{"formula": "4H-Ge", "experimental value": "a = 3.99, c = 13.107 Å (4-layer polytype, powder X-ray diffraction refinement); Ge (diamond, Fd-3m): density = 5.36 g/cm³ (293 K)", "xc": "PBE", "lattice constant a [Å]": 4.065, "lattice constant c [Å]": 13.33, "density [g/cm³]": 5.058, "mean distance to the nearest neighbour [Å]": 2.488, "shortest distance between two atoms other than H [Å]": 2.484}
{"formula": "trigonal YScInN3", "sg": "No. 164", "case": "C replacing N (C_N) (next to 3 In and 3 Sc), 1 in 18", "xc": "PBEsol", "lattice constant a [Å]": 3.333, "lattice constant c [Å]": 15.89, "mean distance from the doped site to its 6 nearest neighbours [Å]": 2.305, "change in volume per atom [%]": 0.583}
{"formula": "monoclinic MgSb2", "sg": "No. 11", "xc": "PBEsol", "lattice constant a [Å]": 4.581, "lattice constant b [Å]": 4.033, "lattice constant c [Å]": 8.440, "density [g/cm³]": 5.713, "mean distance to the nearest neighbour [Å]": 2.929, "β of the conventional cell [°]": 93.08}
{"formula": "rhombohedral ZrTa4C5", "sg": "No. 166", "case": "Hf replacing Zr (Hf_Zr), 1 in 4", "xc": "r2SCAN", "lattice constant a [Å]": 3.187, "lattice constant c [Å]": 39.05, "mean distance from the doped site to its 6 nearest neighbours [Å]": 2.298, "change in volume per atom [%]": -0.237}
{"formula": "tetragonal PaIr3", "sg": "No. 123", "case": "Ni replacing Ir (Ni_Ir) (site 2 of 2), under +2.4% of biaxial strain in the (001) plane, 1 in 24", "xc": "PBEsol", "lattice constant a [Å]": 4.134, "lattice constant c [Å]": 3.938, "mean distance from the doped site to its 12 nearest neighbours [Å]": 2.862, "change in volume per atom [%]": -0.435}
{"formula": "trigonal AlSb", "sg": "No. 156", "case": "under -0.75% of biaxial strain in the (0001) plane", "xc": "PBEsol", "lattice constant a [Å]": 4.317, "lattice constant c [Å]": 7.153}
{"formula": "trigonal InGe14Si3", "sg": "No. 157", "case": "middle pair", "xc": "r2SCAN", "lattice constant a [Å]": 6.881, "lattice constant c [Å]": 20.03, "shortest distance between the two In atoms [Å]": 3.973}
{"formula": "monoclinic ordered Mg0.5Zn0.5O", "sg": "No. 5", "case": "In replacing Zn (In_Zn) (site 3 of 3), 1 in 9", "xc": "PBEsol", "lattice constant a [Å]": 4.605, "lattice constant b [Å]": 13.79, "lattice constant c [Å]": 4.591, "mean distance from the doped site to its 4 nearest neighbours [Å]": 2.100, "change in volume per atom [%]": 2.472}